First-principles data

r²SCAN predicts that the (10-13) facet of Bi1 Cl3 S4 W2 in No. 149 (remark: may be polar) has a surface energy σ of 0.43 J/m².

r2SCAN+rVV10 gives Pt2AgCd in R-3m a total magnetic moment per atom of 0.00 Bohr magnetons per atom.

HSE predicts that tin(IV) sulfide (SnS₂) in No. 72 has a calculated VBM–CBM gap of 3.03 eV. When SnS2 (P-3m1) is measured, the band gap is 2.21 eV (single crystal, grown by chemical vapor transport).

r2SCAN, against HSE06's band edges predicts that a Sn dopant on a Sb site in Mg1 S4 Sb2 in No. 62 has a donor energy level below the bottom of the conduction band of 1.27 eV, a defect acceptor level above the valence band edge of 0.70 eV, a distance of the deepest charge transition level from the closer band edge of 0.70 eV and a classical capture barrier height in the configuration coordinate diagram of 0.35 eV.

r2SCAN+rVV10 predicts that the yttrium titanium oxide Y₂TiO₅ in No. 15 has a ΔHf of -3.69 eV/atom.

r2SCAN+rVV10 gives Ac1 Br1 F5 I1 Pb2 in No. 5 a calculated VBM–CBM gap of 3.21 eV.

r2SCAN+rVV10 predicts that Tb3Mg2B4 in P-3m1 has a compression modulus of 78 GPa.

HSE predicts that GeTeO4 in P21/m has a ΔHf of -1.28 eV/atom.

HSE gives Au1 Cl1 O12 Ti6 in No. 15 a calculated SOC-corrected band gap of 3.04 eV, a ρ of 3.11 g/cm3 and a decomposition energy ΔEd (compound minus competing phases) of 57 meV per atom.

r²SCAN predicts that the (10-10) surface of Mg3In28CrN32 in P3m1 (no spin) has a surface energy σ of 1.27 J/m².

r²SCAN gives the (10-10) facet of Ca-Pd compound CaPd₅ in No. 191 a surface energy σ of 1.38 J/m².

r²SCAN predicts that the (10-10) facet of Zr-Cu-Zn compound ZrCu₂Zn₃ in No. 191 has a surface energy σ of 1.67 J/m².

GGA-PBEsol predicts that Sc5 Se2 Te6 in No. 12 has a ρ of 5.31 g/cm3, a decomposition energy ΔEd (compound minus competing phases) of 65 meV per atom and a density of states at the Fermi level of 0.28 per eV per atom.

PBEsol ΔSCF, scaled to measurement gives CaAlO(BO3) in Ccc2 an estimated E_abs (Ce³⁺, lowest 4f→5d) of 3.70 eV.

RPBE predicts that the (010) surface of NaNi18CuIn41 in P1 has an O adsorption energy (RPBE) of 0.26 eV, a RPBE Ead(CO) of -1.40 eV and an O adsorption energy minus CO adsorption energy (RPBE) of 1.66 eV.

RPBE predicts that the (001) facet of tetragonal pentamolybdenum trisilicide in No. 140 (slab: large) has a H adsorption energy (RPBE) of -0.68 eV.